Computed values

crystal	space group	case	experiment	theory	remark	result
rhombohedral LaBiFe$_2$O$_6$	R3, #146	-0.8% biaxial strain in the (0001) plane	-	r2SCAN	-	largest single-site spin moment (m$_{max}$) 3.919 μB; energy relative to the unstrained structure 1.708 meV per atom; mean in-plane stress σ$_∥$ (positive = tensile) -2.773 GPa
CuAu-ordered GaAlN2	P-4m2	-2% uniaxial strain along [001]	-	PET-OMat-S (machine-learned potential)	without LO-TO splitting	highest phonon wavenumber at q = 0 (without LO–TO splitting) 672 cm^-1
BiSbS3	-	sheet, on the lattice of BiSbSe3	-	PET-MAD-S 1.6+D3(BJ) (machine-learned potential)	-	lowest zone-center optical phonon frequency (negative if imaginary) 39.17 cm^-1
tetragonal MnAuZn$_2$	P4/mmm, #123	-	-	LDA (VWN)	-	net magnetization 0.65 μB per atom
tetragonal TaWC$_2$	P4/mmm, #123	+1.5% biaxial strain in the (001) plane	-	PET-OMAD-S (machine-learned potential)	without LO-TO splitting	highest phonon wavenumber at q = 0 (without LO–TO splitting) 639 cm^-1
galena (PbS)	-	+2.25% biaxial strain in the (001) plane	unstrained PbS (Fm-3m): volume = 25.98 Å³/atom (200 K, diffraction)	PBE	-	volume 28.1 Å3/atom
monoclinic W$_2$Se$_3$S	Cm, #8	+3% biaxial strain in the (100) plane	-	r2SCAN+rVV10	-	volume 20.9 Å3/atom
SiSn	Cm	-	-	PBEsol	-	volume 26.7 Å3/atom
tetragonal Al$_5$P$_4$As	I$\bar{4}$, #82	-	-	r2SCAN	-	volume 21.0 Å3/atom
GaAgTe2	P-421m	-	GaAgTe2 (I-42d): volume = 29.51 Å³/atom (diffraction)	r2SCAN	-	volume 26.4 Å3/atom
Cd$_2$SSe	-	ultrathin sheet, on the lattice of Sn2SSe	-	WC	-	CBM depth below vacuum 4.99 eV
CaIn2Si2	P4mm	+1% biaxial strain in the (001) plane	-	PBEsol	-	energy relative to the unstrained structure 1.402 meV per atom; mean in-plane stress σ$_∥$ (positive = tensile) 0.978 GPa
orthorhombic In$_2$GaBi$_3$	Imm2, #44	-	-	PET-MAD-S 1.6 (machine-learned potential)	-	enthalpy of formation -0.07 eV/atom
orthorhombic Sn$_2$SrTi$_3$O$_9$	Cmmm, #65	at 4 GPa	-	r2SCAN	-	unit cell dimension a 5.511 Å; b-axis lattice constant 16.57 Å; unit-cell edge length c 3.889 Å; ρ 5.728 g/cm3; average nearest-neighbour interatomic distance 2.055 Å; average distance from the Sn site to its 12 nearest neighbors 2.765 Å
AgIn	P4/mmm	-0.5% biaxial strain in the (100) plane	-	PET-OMat-S (machine-learned potential)	-	volume 21.0 Å3/atom
Bi$_2$Te$_3$	-	ultrathin sheet, -1% biaxial strain in its plane	-	PBEsol	-	average nearest-neighbour interatomic distance 3.072 Å; thickness excluding van der Waals radii 7.587 Å; shortest Te–neighbor distance in the first coordination shell 3.034 Å; longest Te bond length in the first coordination shell 3.222 Å